When Nb₄SSe₇ (P3m1, No. 156) (-2% (0001) biaxial strain) is calculated with PBE+D3(BJ), the strain energy per atom is 11.12 meV atom⁻¹ and the mean in-plane normal stress in the tension-positive convention is -4.138 GPa. We ran DFT (PBE) on NiPt (P-6m2, No. 187) (using the NiAg cell parameters) (remark: doubtful) and found that its Fermi velocity averaged over the Fermi surface is 2.386 10⁵ m/s. When Ce₂AsN₂ (I4/mmm, No. 139) (at 2 GPa) is calculated with CHGNet 0.3.0 (machine-learned potential), the V/N is 18 Å³/atom. When Cs₂PbSnCl₆ (P4/m, No. 83) (-3% strain applied along the [110] axis) is calculated with PET-OMAD-S+D3(BJ) (machine-learned potential), the V/N is 32 Å³/atom. When SiGe₂C (P-4m2, No. 115) is calculated with PET-MAD-S 1.6 (machine-learned potential) (remark: without LO-TO splitting), the highest phonon wavenumber at q = 0 (without LO–TO splitting) is 586 1/cm. When a sheet of Zn₂PBr (uniaxial Δa/a0 = +0.75%, with a the shortest lattice vector) is calculated with r2SCAN+D3(BJ), the strain energy per atom is 0.333 meV atom⁻¹ and the uniaxial stress (tension positive) is 0.427 N/m. When IrPtSi2 (P21/m) is calculated with DFT-LDA, the density of electronic states g(E) within roughly 0.2 eV on either side of the Fermi level is 0.134 states/eV per atom. We ran DFT-LDA on L10 iron platinum (-0.8% (001) biaxial strain) and found that its density of electronic states g(E) within roughly 0.2 eV on either side of the Fermi level is 0.699 states/eV per atom, its Fermi velocity averaged over the Fermi surface is 4.714 10⁵ m/s, its spin polarization near EF is -33.22 % and its largest atomic spin magnetic moment is 2.829 Bohr magnetons. In the lab, FePt (P4/mmm) shows an ordered moment of 2.8 μB (for Fe, by neutron diffraction, on a bulk sample). When Zr2WC3 (I4/mmm) is calculated with MACE-MPA-0 (machine-learned potential) (remark: without LO-TO splitting), the highest phonon wavenumber at q = 0 (without LO–TO splitting) is 647 1/cm. We ran DFT (PBE) on TaNbAsN (Pc, No. 7) and found that its mean N-site bond distance (CN = 6) is 2.428 Å. We ran DFT (PBEsol) on WMo₃N₂ (Imm2, No. 44) (-1.5% (001) biaxial strain) and found that its V/N is 12 Å³/atom. When Cu₂H₂OS (Pm, No. 6) (uniaxially strained by -2.4% along [010], zero transverse strain) is calculated with DFT (PBE), the strain energy per atom is 2.407 meV atom⁻¹ and the axial stress under uniaxial loading (tensile positive) is -2.417 GPa. We ran DFT (PBEsol) on YGaN2 (R-3m) (on the lattice of YInN2) and found that its calculated band gap Eg is 1.0 eV. We ran DFT (PBE) on cubic magnesium fluorozirconate and found that its static dielectric constant is 6. We ran GW (G₀W₀@PBE) on InGaPAs (P3m1, No. 156) (-1% strain applied along the [0001] axis) and found that its calculated direct band gap is 0.585 eV. When a sheet of elemental phosphorus (P) (uniaxial Δa/a0 = +0.8%, with a the shortest lattice vector) is calculated with r2SCAN meta-GGA, the conduction band minimum below the vacuum level is 4.2 eV.